Q: What does r²SCAN+rVV10 give for orthorhombic Ho$_{4}$OsTe (space group #62)?
A: The volume per atom is 25.4 Å3/atom.

Task: estimate the MS2 result for Ca7Zn24GeO32 (space group P1).
Answer: volume per atom 12.9 Å3/atom

Task: estimate the DFT (r2SCAN) result for rhombohedral LuBiO$_{2}$ (space group #166).
Answer: volume per atom 17.5 Å3/atom

Q: What does r²SCAN+D4 give for rhombohedral GeSb$_{2}$Te$_{4}$ (space group #160)?
A: The volume per atom is 31.5 Å3/atom.

Q: What does r²SCAN+rVV10 give for cubic Pd$_{4}$Al (space group #198)?
A: The volume per atom is 14.5 Å3/atom.

Q: What does DFT (PBEsol) give for CoAs (space group Pnma)?
A: The volume per atom is 12.8 Å3/atom.
When it is measured, the volume is 13.52 Å³/atom (diffraction).

Q: What does r²SCAN+rVV10 give for tetragonal Ga$_{4}$Bi$_{3}$As (space group #121)?
A: The volume per atom is 29.0 Å3/atom.

Task: estimate the DFT (r2SCAN) result for cubic La$_{3}$Tl (space group #221).
Answer: volume per atom 32.7 Å3/atom
Experiment gives it a volume of 32.39 Å³/atom (diffraction).